Simulation summary

| Formula | Symmetry | Functional | Formation energy [eV per atom] | experiment |
|---|---|---|---|---|
| zinc-blende gallium nitride | F-43m | r2SCAN+D3 | -0.69 | GaN (P63mc): formation enthalpy = -0.54 eV/atom |
| lawrencite (ferrous chloride) | R-3m | r2SCAN+D4 | -1.15 | formation enthalpy = -341.79 kJ/mol (298.15 K) |
| Li₂ZnGe (lithium zinc germanide) | F-43m | LAK | -0.29 | - |
| α-MgH2 | P42/mnm | MS2 | -0.31 | formation enthalpy = -75.3 kJ/mol (rutile) |
| farringtonite (trimagnesium phosphate) | - | r2SCAN+D3 | -2.88 | formation enthalpy = -3780.7 kJ/mol, or -3.0141 eV/atom (farringtonite, 298 K) |
| HgCl2 | Pnma | HSEsol | -0.73 | formation enthalpy = -230.1 kJ/mol (orthorhombic, 298 K) |
| β-potassium hexafluoroaluminate | I4/m | PBE | -3.16 | K3AlF6 (I41/a): formation enthalpy = -795 kcal/mol (298 K) |
| Sn₂Na₃ClF₆ | R-3c | RPBE | -2.32 | - |
| BiMg₂VO₆ (bismuth magnesium vanadium oxide) | Pnma | r²SCAN | -2.48 | - |
| forsterite (magnesium orthosilicate) | Pnma | HSE06 | -2.93 | formation enthalpy = -2178 kJ/mol, or -3.225 eV/atom (forsterite, 298 K) |
| La3LuSe6 | Pnnm | r2SCAN+D4 | -2.31 | - |
| D022 Pt₃V | - | PBEsol | -0.47 | formation enthalpy = -110 kJ/mol (direct synthesis calorimetry at 1473 K) |
| Co₂TiGa intermetallic | Fm-3m | PET-OMat (a learned potential that was trained on PBE), at its own relaxed structure and not DFT's | -0.52 | formation enthalpy = -216.8 kJ/mol (powder, 298 K, high-temperature direct synthesis calorimetry) |
| mercuric sulfate | Pmn2₁ | optB88-vdW | -1.08 | formation enthalpy = -704.17 kJ/mol (298 K) |
| YAg₂ intermetallic | I4/mmm | BEEF-vdW | -0.32 | formation enthalpy = -79.8 kJ/mol, or -0.2757 eV/atom (high-temperature direct synthesis calorimetry) |
| D022 VNi3 | I4/mmm | PBEsol | -0.27 | - |
| calcium magnesium silicide | Pnma | B3LYP | -0.52 | - |
| Tl₂SnS₃ (thallium tin sulfide) | C2/m | B3LYP | -0.49 | - |
| Na6Si3OS8 | P21/c | PBE+D3 | -1.25 | - |
| Cs2CuCl4 | Pnma | B3LYP | -1.60 | - |
| diniobium carbide | Pnma | r²SCAN | -0.59 | Nb2C (phase not stated): formation enthalpy = -186.3 kJ/mol (298 K) |
| CeRu4P12 | Im-3 | B3LYP | -0.71 | - |
| SrCu₂O₂ (strontium copper oxide) | I4₁/amd | r2SCAN+D4 | -1.52 | - |
| zinc-blende ZnS | F-43m | PET-MAD (a learned potential that was trained on r2SCAN), at its own relaxed structure and not DFT's | -1.00 | formation enthalpy = -206 kJ/mol (sphalerite, 298 K) |